Simulation summary

We ran r²SCAN on Hf2Ti3C4 (space group C2/m) and found that its modulus of rigidity is 153 GPa and its tensile modulus is 366 GPa.

When an α-zinc pyrovanadate(11-1) slab (space group C2/c, No. 15) is calculated with RPBE (remark: relaxed again to a volume 10% larger than its try's), the hydrogen adsorption energy calculated with the RPBE functional is 0.16 eV.

We ran r²SCAN on a Ni7Ge4(150) slab (space group Cmcm, No. 63) (NM calculation) and found that its electron work function is 4.85 eV.

We ran r2SCAN, against HSE06's band edges on Cr incorporated on the B sublattice in magnesium heptaboride (space group Imma, No. 74) and found that its donor CTL below the CB minimum is 0.51 eV, its acceptor level above the VBM is 2.10 eV, its ionization energy of the deepest defect level, measured from the nearer band edge is 0.86 eV, its photon energy ħω_max at the maximum of the defect emission band is 0.97 eV and its defect capture barrier Eb (classical) is 0.71 eV.

We ran r²SCAN on a SnAl2Ti5(100) slab (space group I4/mmm, No. 139) and found that its surface energy γ is 1.71 J/m^2.

We ran r2SCAN+U on NbCrCaSrO6 (space group Pc, No. 7) and found that its average volume per atom is 11.9 A^3/atom.

When Cu3NaSe2 (space group C2/m, No. 12) is calculated with r2SCAN+rVV10, the bulk modulus B0 is 47 GPa.

We ran r²SCAN on Ni3SiB (space group C2/m, No. 12) and found that its net magnetic moment μ is 0.00 μ_B/atom.

When Rb4OBr2 (space group P-62m, No. 189) is calculated with r2SCAN+rVV10, the bulk modulus B0 is 17 GPa.

When half-Heusler PtMnSb is calculated with r²SCAN, the average volume per atom is 20.0 A^3/atom. In experiments on it, the volume is 19.96 Å³/atom (diffraction).

When calcium orthostannate (space group Pbam, No. 55) is calculated with derived from HSE06, and from the study of self-trapping (r2SCAN+rVV10, with the carrier's self-interaction removed), with any spin-orbit correction, the calculated bandgap with any SOC correction, minus the depth of the hole polaron level is 3.00 eV.

We ran r2SCAN+rVV10 on a cadmium tin phosphide chalcopyrite(001) slab and found that its surface energy γ is 0.85 J/m^2.